DFT results

Task: estimate the PET-OMat-S (machine-learned potential) result for Ta2W4C3N3 (Cm).
Answer: mean atomic volume 10.7 Å3/atom

Q: What does PET-MAD-S 1.6 (machine-learned potential) give for HfSn5C6 (P31m)?
A: The mean atomic volume is 16.1 Å3/atom.

Task: estimate the DFT-PBE result for Zn2SiGeN4 (Pc).
Answer: mean atomic volume 11.2 Å3/atom

Q: What does DFT-PBE give for W4Al4Bi3Sb (Imm2)?
A: The mean atomic volume is 18.5 Å3/atom.

Task: estimate the DFT (LDA) result for Ti3SnSe8 (P-3m1).
Answer: mean atomic volume 21.6 Å3/atom

Q: What does DFT-PBEsol give for ordered CdS0.5Se0.5 (P6_3mc)?
A: The mean atomic volume is 26.5 Å3/atom.

Q: What does EAM (force field) give for ordered W0.6Mo0.4 (Fmmm)?
A: The mean atomic volume is 15.8 Å3/atom.

Q: What does PET-OMat-S (machine-learned potential) give for Ta2WMo2 (Fmmm)?
A: The mean atomic volume is 16.7 Å3/atom.

Task: estimate the PET-MAD-S 1.6+D3(BJ) (machine-learned potential) result for BiSbSeTe2 (R3m).
Answer: mean atomic volume 31.7 Å3/atom

Q: What does DFT-r2SCAN give for PdNi3Si4 (Pm)?
A: The mean atomic volume is 12.6 Å3/atom.

Task: estimate the EAM (force field) result for MgPb2 (P-6m2).
Answer: mean atomic volume 27.6 Å3/atom

Task: estimate the SevenNet-0 (machine-learned potential) result for ordered Hf0.5Zr0.5O2 (P2_1/c).
Answer: mean atomic volume 13.0 Å3/atom

Task: estimate the DFT-PBEsol result for ordered Na0.5Li1.5CO3 (C2/m).
Answer: mean atomic volume 10.3 Å3/atom

Task: estimate the PET-OMAD-S (machine-learned potential) result for Al4Sb3Bi (P-4m2).
Answer: mean atomic volume 29.8 Å3/atom

Q: What does DFT-PBE give for LaBr2Cl (Pm)?
A: The mean atomic volume is 30.5 Å3/atom.

As measured, LaAs (Fm-3m) has a volume of 29.09 Å³/atom (diffraction).
Q: What does PBE+D3(BJ) give for B1 lanthanum monoarsenide?
A: The mean atomic volume is 28.9 Å3/atom.